First-principles data

Compound & Space group & lab value & Method & Electronic part of the relative permittivity (ε$_{el}$) \\
\hline
bismuth niobium oxide (BiNbO$_{4}$) & Pnna & - & hybrid DFT (HSE06) & 5.06 \\
cubic perovskite BaSnO$_{3}$ & - & electronic permittivity 3.3 (cubic perovskite, single crystal) & DFT-PBE & 5.21 \\
Ba$_{2}$ZnSi$_{2}$O$_{7}$ & C2/c & - & DFT (LDA) & 3.25 \\
rocksalt PbTe & Fm$\bar{3}$m & electronic permittivity 32.8 & DFT (r2SCAN) & 22.8 \\